{"formula": "B1 KCl", "experiment": "a = 6.29 Å (298 K), density = 1.984 g/cm³ (single crystal, 293 K)", "xc": "DFT (PBEsol)", "lattice constant a [Å]": 6.247, "density [g/cm³]": 2.031, "mean distance to the nearest neighbour [Å]": 3.124}
{"formula": "Zn2CdTe3", "sg": "Cmc21", "xc": "MACE-MPA-0+D3(BJ) (machine-learned potential)", "shear modulus (Hill average) [GPa]": 17.09, "Young's modulus (Hill average) [GPa]": 45.90, "Poisson's ratio (Hill average)": 0.343, "longitudinal speed of sound in a polycrystal [km/s]": 3.559, "transverse speed of sound in a polycrystal [km/s]": 1.740, "elastic Debye temperature [K]": 185.8}
{"formula": "Ti3CrTe6", "sg": "R-3", "xc": "PET-OMat-S (machine-learned potential)", "remark": "without LO-TO splitting", "top optical phonon [cm⁻¹]": 259}
{"formula": "CrPt3As2", "sg": "Ibam", "xc": "hybrid DFT (HSE06)", "remark": "not the ground state", "density of states within about 0.4 eV of the Fermi level [states/eV per atom]": 0.400, "spin polarisation near the Fermi level [%]": 1.84, "largest spin moment on one atom [μB]": 3.335}
{"formula": "Mn7Co", "sg": "R-3m", "xc": "DFT (PBEsol)", "remark": "without LO-TO splitting", "top optical phonon [cm⁻¹]": 285}
{"formula": "AgMnTiS4", "sg": "Imma", "case": "+3% biaxial strain in the (001) plane", "xc": "DFT (r2SCAN)", "density of states within about 0.4 eV of the Fermi level [states/eV per atom]": 0.318, "largest spin moment on one atom [μB]": 3.814, "energy relative to the unstrained cell [meV/atom]": 4.415, "mean in-plane stress, positive in tension [GPa]": 0.478}
{"formula": "LaAu2Li2", "sg": "I4/mmm", "xc": "CHGNet 0.3.0 (machine-learned potential)", "remark": "doubtful: it relaxed to a cell whose proportions differ from the given one's by over 8%", "volume [Å³ per atom]": 21}
{"formula": "B5P2AsSb2", "sg": "C2", "xc": "hybrid DFT (HSE06)", "volume [Å³ per atom]": 14}
{"formula": "Co4PtRh3", "sg": "R3m", "case": "at 10 GPa", "xc": "DFT (PBEsol)", "net moment [μB per atom]": 0.9}
{"formula": "BeMg3S4", "sg": "I-42m", "xc": "DFT (PBEsol)", "elastic Debye temperature [K]": 414.8}
{"formula": "CaFeOSe", "sg": "P2_1", "xc": "DFT (r2SCAN)", "remark": "doubtful", "hole mass (harmonic mean over directions) [m_e]": 5.884}
{"formula": "BaCaNH", "sg": "P63mc", "case": "+2.4% uniaxial strain along [0001]", "xc": "DFT (PBEsol)", "remark": "doubtful: two programs disagree under PBEsol", "hole mass (harmonic mean over directions) [m_e]": 1.702}
{"formula": "ordered Ba0.5Sr0.5Se0.75Te0.25", "sg": "Pmmm", "xc": "DFT (PBEsol)", "hole mass (harmonic mean over directions) [m_e]": 0.383}
{"formula": "Mn3HgS4", "sg": "Pmm2", "case": "on the lattice of Cd3HgS4", "xc": "DFT (LDA)", "largest spin moment on one atom [μB]": 4.298}
{"formula": "VPt3", "sg": "I4/mmm", "case": "on the lattice of VAg3", "experiment": "unstrained VPt3 (phase not stated): ordered moment = 1 μB (for V, 1.7 K, atomically ordered)", "xc": "HISS", "density of states within about 0.2 eV of the Fermi level [states/eV per atom]": 0.529, "spin polarisation near the Fermi level [%]": 56.98, "largest spin moment on one atom [μB]": 2.273}
{"formula": "ScTl3C3", "sg": "P6_3/mmc", "xc": "hybrid DFT (HSE06)", "calculated band gap [eV]": 0.0}
{"formula": "CsMg3ZnPAs2", "sg": "Pmm2", "xc": "DFT (PBEsol)", "remark": "doubtful", "mean electronic relative permittivity": 8.414, "long-wavelength refractive index (mean over directions)": 2.901}
{"formula": "V7AlN2", "sg": "Fm-3m", "xc": "hybrid DFT (HSE06)", "shear modulus (Hill average) [GPa]": 70.10, "Young's modulus (Hill average) [GPa]": 192.1, "elastic constant C11 [GPa]": 339.8, "elastic constant C12 [GPa]": 199.6, "elastic constant C44 [GPa]": 70.08, "Poisson's ratio (Hill average)": 0.370}
{"formula": "Mo4AuGeC2", "sg": "P-6m2", "xc": "rMS-RPBEl", "density of states within about 0.2 eV of the Fermi level [states/eV per atom]": 0.561}
{"formula": "SnPdTe3Se", "sg": "P3m1", "xc": "DFT (PBEsol)", "energy of formation [eV per atom]": -0.2}
{"formula": "W2MoSe3STe2", "sg": "P1", "case": "P1 order with 38% unlike pairs", "xc": "HSE06+D3", "density [g/cm³]": 8.488, "mean distance to the nearest neighbour [Å]": 2.517, "lattice constant a [Å]": 6.643, "lattice constant b [Å]": 7.031, "lattice constant c [Å]": 8.767}
{"formula": "LiCa5Cd5Sn", "sg": "Imm2", "xc": "HISS", "calculated band gap [eV]": 0.0}
{"formula": "Li9NTe3", "sg": "Pm-3m", "xc": "DFT (PBEsol)", "lowest optical phonon at the zone centre (negative if imaginary) [cm⁻¹]": 91.31, "mean electronic relative permittivity": 5.853, "onset of strong absorption (10 per μm) [eV]": 3.443, "reflectance at 589 nm [%]": 22.23, "refractive index at 589 nm": 2.784, "extinction coefficient at 589 nm": 0.010}
{"formula": "CaSn2S3", "sg": "P-3m1", "xc": "HISS", "bulk modulus [GPa]": 62}